DFT results

AM05 predicts that Sb substituting for Te in Cu3NiTe4 (P-43m) (1 in 16) has an average DOS within approximately ±0.4 eV of the Fermi level of 0.667 states/eV per atom. DFT (PBEsol) gives an indium dopant on a gallium site in Ba$_{4}$SrGaAl$_{5}$ (P$\bar{6}$m2) (1 in every 4 substituted) a ΔE$_{sub}$ of -0.39 eV. DFT (PBEsol) predicts that a neutral vacancy on the titanium sublattice in Ti$_{2}$V$_{3}$Fe (R$\bar{3}$m) (cell size N$_{atoms}$ = 24) has an average DOS within approximately ±0.4 eV of the Fermi level of 1.211 states/eV per atom. PET-MAD-S 1.6 (machine-learned potential) predicts that SrAuSn$_{2}$ (Cmcm) (remark: without LO-TO splitting) has an ω$_{max}$(Γ) of 184 cm-1. OFR2 gives VMoO$_{5}$ (P4/n) an average DOS within approximately ±0.4 eV of the Fermi level of 0.152 states/eV per atom, a DOS spin polarization near E$_{F}$ of 29.17 % and a max. atomic spin moment m$_{s}$ of 0.751 μB. As measured, it has an ordered moment of 0.41 μB (for V, 2 K, neutron powder diffraction). EAM (force field) gives CoNi$_{3}$Cu$_{4}$ (11$\bar{2}$0) (R3m) (slab thickness = 3.7 Å) an E$_{surf}$ of 1.93 J/m2. r2SCAN meta-GGA gives In3Ga2AlSb6 (P2) a theoretical widest band gap in the vicinity of the Fermi level of 0.300 eV and a theoretical HOMO-LUMO gap of 0.300 eV. r²SCAN+rVV10 gives a bismuth dopant on a tin site in Cu$_{2}$CdSnS$_{2}$Se$_{2}$ (Fmm2) (1 in every 4 substituted) a ΔE$_{sub}$ of 1.23 eV. r²SCAN+D3(BJ) predicts that a neutral Hg interstitial in HgSe (Pnma) (32-atom cell) has a max. displacement of host atoms of 1.524 Å. DFT (PBEsol) predicts that Co$_{8}$In (I4/mmm) has a S-wave velocity of the polycrystalline material of 3.067 km/s and an elastic-constant Debye temperature T$_{D}$ of 454.2 K. HSE06 hybrid DFT gives Si substituting for As (next to 1 Al and 3 Ga) in Ga2Al4N3As3 (P3m1) (1 in 9) (remark: doubtful: it includes the strain energy of another functional's geometry) a ΔE$_{sub}$ of 1.12 eV. N12 gives TaVPt$_{4}$Ni$_{2}$ (C222) (remark: doubtful: it includes the strain energy of another functional's geometry) an enthalpy of mixing ΔH$_{mix}$ from the I$\bar{4}$m2 end members TaPt$_{2}$Ni and VPt$_{2}$Ni of 5.602 meV per atom.